DFT results

InBiSe2 (R3m), R3m order with 55% unlike pairs by LDA → calculated band gap 0.43 eV
triclinic C20H12N4NiS8 (P-1), P = 3 GPa by r2SCAN+D3(BJ) → magnetic moment per atom 0.02 μ_B/atom
cesium silver bismuth chloride double perovskite (Fm-3m), under biaxial strain of -1.5% in the (001) plane by HSE06 → calculated band gap 2.82 eV; vs measured: unstrained Cs2AgBiCl6 (cubic double perovskite, Fm-3m): band gap = 2.77 eV (powder, optical absorption)
tetragonal Co2Fe6NiPt (P4mm) by HSE06 → ΔE_f -0.32 eV/atom
Hf2ZrNbS8 (P3m1), at 6 GPa by r2SCAN+D3(BJ) → electronic density of states near the Fermi level (within about 0.4 eV) 0.220 states/eV per atom
Ta3Cr2 (I4/mmm) by r2SCAN+rVV10 (remark: doubtful: it includes the strain energy of another functional's geometry) → ΔE_f 0.09 eV/atom
hexagonal MoN4W (P-6m2), under biaxial strain of +2% in the (11-20) plane by r2SCAN → m_e* 0.50 m_0
BaLa2O4 (Fd-3m) by MACE-MPA-0 (machine-learned potential) → isotropic aggregate V_P 4.783 km/s, transverse sound velocity v_t of the polycrystalline aggregate 2.287 km/s, Debye temperature from elastic wave velocities 277.6 K
orthorhombic CdHgS2 (Pna21), under biaxial strain of -1.5% in the (001) plane by r2SCAN → harmonic average of the effective mass of holes over crystal directions 0.246 m_0, E(ε) − E(0) 3.298 meV per atom, direction-averaged in-plane stress σ_ip (positive for tension) -1.367 GPa
trigonal CNNb2 (P-3m1) by rSCAN → electronic density of states near the Fermi level (within about 0.4 eV) 0.377 states/eV per atom
trigonal Au2CuInPd (P3m1) by PBEsol → electronic density of states near the Fermi level (within about 0.4 eV) 0.367 states/eV per atom
Mg3BN3 (P4/mmm), +2% biaxial strain in the (001) plane by MACE-MPA-0 (machine-learned potential) → E(ε) − E(0) 5.242 meV per atom, direction-averaged in-plane stress σ_ip (positive for tension) 3.781 GPa
rhombohedral BiCrTe2 (R-3m), P = 4.5 GPa by optPBE-vdW → electronic density of states near the Fermi level (within about 0.4 eV) 0.497 states/eV per atom, largest local magnetic moment (spin contribution) 2.555 μ_B
hexagonal CaH6LuNa (P-6), under biaxial strain of -0.8% in the (11-20) plane by BEEF-vdW → m_e* 1.09 m_0
hexagonal YZr8 (P6/mmm) by MACE-MPA-0 (machine-learned potential) → atomic volume 23.8 Å³ per atom
trigonal Ga3InSe8Tl4 (P3m1), under biaxial strain of +1% in the (0001) plane by HSE06+D3(BJ) → calculated E_g^dir 0.316 eV